Calculated properties

- TlCl [Pm-3m]: DD-RSH-CAM with spin-orbit coupling calculated energy band gap 2.78 eV [lab value: band gap = 3.2 eV (single crystal, luminescence excitation spectra)]
- Al8Fe4U [I4/mmm]: GGA-PBE calculated energy band gap 0.00 eV
- ThSO8Se [I-4m2]: HSE06 hybrid DFT calculated energy band gap 6.29 eV
- VCoO3 [Cmcm]: HSE06 hybrid DFT calculated energy band gap 3.48 eV
- Ni2BeO5 [P3m1]: HSE06 hybrid DFT calculated energy band gap 1.48 eV
- Li5Co3O8 [F222]: r2SCAN+U calculated energy band gap 1.43 eV
- Be4Br3F5 [P1]: HSE06 hybrid DFT calculated energy band gap 6.64 eV
- Be2H7P3O7 [C2]: GGA-PBE calculated energy band gap 5.40 eV
- Ga5AlB6O18 [P-3]: r2SCAN meta-GGA calculated energy band gap 5.13 eV
- BiMgNa [P4/nmm], start: r²SCAN: GW (G0W0@r2SCAN) calculated energy band gap 1.13 eV
- Mn3Na2KAs3 [P4/nmm]: r2SCAN meta-GGA calculated energy band gap 1.05 eV
- Hg3Li8S6 [C2]: r2SCAN+rVV10 calculated energy band gap 2.29 eV
- K2BaGeSe4 [I-42m]: HSEsol calculated energy band gap 2.72 eV
- SnLi2N2 [P-3m1], start: r²SCAN: GW (G0W0@r2SCAN) calculated energy band gap 3.42 eV
- TlAuCl4 [I4/mcm]: r2SCAN+rVV10 calculated energy band gap 0.81 eV
- U3CS [P3m1]: r2SCAN meta-GGA calculated energy band gap 0.00 eV
- cesium tin fluoride [R3m]: GGA-PBE calculated energy band gap 3.24 eV
- cesium peroxide [Immm]: HSE06 hybrid DFT calculated energy band gap 3.14 eV
- Rb4OBr2 [I4/mmm]: HSE06 hybrid DFT calculated energy band gap 1.71 eV
- ZrLi2Br4Cl2 [Cc]: DD-r2SCANH with spin-orbit coupling calculated energy band gap 5.26 eV
- ZnCdB2O5 [Pc]: r2SCAN meta-GGA calculated energy band gap 3.00 eV
- cubic VBaO3: HSE06 hybrid DFT calculated energy band gap 0.18 eV
- Tl2CsBr2Cl [I4/mmm]: HSE06 hybrid DFT calculated energy band gap 3.64 eV
- BaThO3 [Pnma]: HSE06 hybrid DFT calculated energy band gap 5.53 eV